Simulation summary

## hexagonal boron nitride, biaxial ε$_{∥}$ = -1%, (0001) plane
DFT (LDA) results
mean atomic volume: 8.6 Å3/atom
experiment: unstrained BN (P63/mmc): volume 9.04 Å³/atom (diffraction)

## Si$_{6}$Ge$_{3}$CSn$_{2}$ in Cm, no. 8, biaxial ε$_{∥}$ = -0.75%, (001) plane
DFT-r2SCAN results
mean atomic volume: 20.8 Å3/atom

## W in Im-3m
EAM (force field) results
mean atomic volume: 15.8 Å3/atom
experiment: volume 15.85 Å³/atom (diffraction)

## TaMo in P4/nmm, no. 129
PET-OMAD-S (machine-learned potential) results
mean atomic volume: 16.4 Å3/atom

## Cd$_{5}$HgSTe$_{5}$ in Cm, no. 8
DFT-PBE results
mean atomic volume: 35.0 Å3/atom

## RuWN2 in P3m1
PET-OMat-S (machine-learned potential) results
mean atomic volume: 11.5 Å3/atom

## Cu6CoO4 in P42/nmc
PBE+U results
mean atomic volume: 12.1 Å3/atom

## Ag$_{3}$Cu$_{3}$AlSn in Pm, no. 6, biaxial ε$_{∥}$ = +1.2%, (001) plane
MACE-MPA-0 (machine-learned potential) results
mean atomic volume: 16.0 Å3/atom

## zinc-blende InSb in F-43m
DFT (LDA) results
mean atomic volume: 33.7 Å3/atom
experiment: volume 33.85 Å³/atom (diffraction)

## Ti2SeS in Pmm2, +2.4% biaxial strain in the (010) plane
DFT (LDA) results
mean atomic volume: 15.6 Å3/atom

## HfZrSi2O8 in C222
DFT-PBEsol results
mean atomic volume: 11.4 Å3/atom

## ZrTi$_{3}$O$_{8}$ in Cmmm, no. 65, biaxial ε$_{∥}$ = -2.4%, (010) plane
rigid-ion Morse (force field) results
mean atomic volume: 10.6 Å3/atom

## Os$_{2}$AuZn$_{4}$Ga in R$\bar{3}$m, no. 166
PET-OMAD-S (machine-learned potential) results
mean atomic volume: 14.0 Å3/atom

## Ga5PAs4 in R3m, +1% biaxial strain in the (0001) plane
PET-OMat-S (machine-learned potential) results
mean atomic volume: 23.6 Å3/atom

## Pb$_{3}$CdTe$_{4}$ in Imma, no. 74
GFN1-xTB (tight binding) results
mean atomic volume: 29.9 Å3/atom

## rutile hafnium(IV) oxide, starting from the Imma phase
DFT-r2SCAN results
mean atomic volume: 12.4 Å3/atom
experiment: HfO2 (P21/c): volume 11.53 Å³/atom (diffraction)